Calculated properties

crystal  symmetry  system  method  remark  top optical phonon [cm-1]  observed
MnRh2Al3  P4/mmm  +3% biaxial strain in the (110) plane  r²SCAN  without LO-TO splitting  375  -
Cs2VI3F  Immm  +3% uniaxial strain along [010]  r²SCAN  without LO-TO splitting  280  -
ordered ZnS0.5Te0.5  P3m1  +3% uniaxial strain along [11-20]  Stillinger-Weber (force field)  without LO-TO splitting  440  -
AuMgTa2  P4/mmm  -  HSEsol  without LO-TO splitting  292  -
GeN2Na2  I4/mmm  -  r²SCAN  without LO-TO splitting  979  -
I2Li4O  I4/mmm  -  DFT-LDA  without LO-TO splitting  592  -
Cl6Cs2GeHg  Fm-3m  -  HSE  without LO-TO splitting  243  -
C2P2TiV3  P3m1  -  GGA-PBEsol  without LO-TO splitting  664  -
ordered Mg0.5Hg0.5S  Pmc2_1  -  PET-OMAD-S (machine-learned potential)  without LO-TO splitting  346  -
trigonal BaSi2  -  -  GGA-PBEsol  without LO-TO splitting  418  BaSi2 (orthorhombic, Pnma): highest zone-centre phonon 486 cm⁻¹ (film, Raman microscopy)
NbS2  R-3m  -1% biaxial strain in the (0001) plane  r²SCAN+D3(BJ)  without LO-TO splitting  410  unstrained NbS2 (3-layer polytype, R3m): highest zone-centre phonon 450 cm⁻¹ (Raman spectroscopy)
AuNb7  P4/mmm  -  SG4  without LO-TO splitting  247  -
VFePt2  P4/mmm  -  PET-OMat-S (machine-learned potential)  without LO-TO splitting  207  -
Rb2Ag2SeTe  P-6m2  -  vdW-DF3-opt2  without LO-TO splitting  160  -
CsRb2TaTe4  I-42m  -  r²SCAN  without LO-TO splitting  211  -
BeCdSeTe  Pmm2  +1% biaxial strain in the (100) plane  PET-MAD-S 1.6 (machine-learned potential)  without LO-TO splitting  455  -